1. C2 Hg1 N2 (I$\bar{4}$2d, no. 122), under +1.5% shear between [110] and [001]: r2SCAN+D3(BJ) electron effective mass 1.24 m_e
2. Ga$_2$O$_3$ (gallium sesquioxide) (Pnma, no. 62), uniaxial strain ∥ [100]: +2.25%: r2SCAN+D3(BJ) electron effective mass 0.26 m_e [experiment: unstrained Ga2O3 (beta, monoclinic, C2/m): electron mass = 0.28 m_e]
3. Ba2 Bi1 S8 Sb3 (Cm, no. 8): PBEsol+D3 electron effective mass 0.27 m_e
4. ZrO2 (Pnma), at 1.5 GPa: PBEsol electron effective mass 0.73 m_e
5. C$_7$H$_5$NS$_5$ (P$\bar{1}$, no. 2): HISS electron effective mass 1.56 m_e
6. H11 N1 O2 Si4 Te1 (Pmn2$_1$, no. 31): rVV10 electron effective mass 1.18 m_e
7. barium praseodymium aluminum oxide BaPrAlO$_4$ (Cmcm, no. 63): r²SCAN (remark: doubtful) electron effective mass 9.08 m_e
8. TeI4 (I41/amd): rev-vdW-DF2 electron effective mass 1.05 m_e
9. barium scandium silver selenide BaScAgSe$_3$ (P2$_1$/m, no. 11), (001)-plane biaxial strain: +1.6%: PBEsol electron effective mass 0.52 m_e
10. Cl7 Fe1 Te1 (P1, no. 1): rev-vdW-DF2 (remark: doubtful) electron effective mass 7.24 m_e
11. barium lead molybdenum oxide Ba$_2$PbMoO$_6$ (C2/m, no. 12): LDA (remark: doubtful) electron effective mass 0.49 m_e
12. La2Zr2O7 (Fd-3m), -2% biaxial strain in the (001) plane: r²SCAN electron effective mass 1.03 m_e
13. SiP2O6F2 (P-3), +0.75% biaxial strain in the (0001) plane: rev-vdW-DF2 electron effective mass 0.55 m_e
14. gallium copper sulfide GaCuS$_2$ (R$\bar{3}$m, no. 166): mBEEF electron effective mass 0.34 m_e [experiment: GaCuS2 (I-42d): electron mass = 0.13 m_e (phase-shift-difference)]
15. ordered K$_{0.5}$Rb$_{2.5}$AgBr$_2$ (C2/m, no. 12): HSE06 electron effective mass 0.62 m_e
16. tin zinc oxide SnZnO$_2$ (P2$_1$/m, no. 11): rev-vdW-DF2 electron effective mass 0.43 m_e
17. Sr$_2$Ta$_2$O$_7$ (strontium pyrotantalate) (Cmc2$_1$, no. 36), (001)-plane biaxial strain: +1%: PBEsol electron effective mass 0.71 m_e
18. vacancy-ordered double perovskite cesium hexachloroplatinate(IV), uniaxial strain ∥ [110]: -0.8%: GLLB-SC (remark: doubtful) electron effective mass 1.01 m_e
19. Ca1 Cs1 Fe1 H6 Rb1 (P3m1, no. 156): PBEsol electron effective mass 0.62 m_e
20. ordered Hf$_{0.8}$Zr$_{0.2}$S$_{1.2}$Se$_{0.8}$ (P3m1, no. 156), at 0.5 gigapascals: rev-vdW-DF2 electron effective mass 0.53 m_e
21. Pb2MgZnS4 (Pm): WC electron effective mass 0.67 m_e
22. Mg6 S5 Se1 (C222, no. 21): PBEsol electron effective mass 0.24 m_e
23. Ac2HfN2Te2 (I4/mmm): WC (remark: doubtful) electron effective mass 0.29 m_e
24. Mg3 S4 Se2 Zn3 (P3m1, no. 156): M11-L electron effective mass 0.23 m_e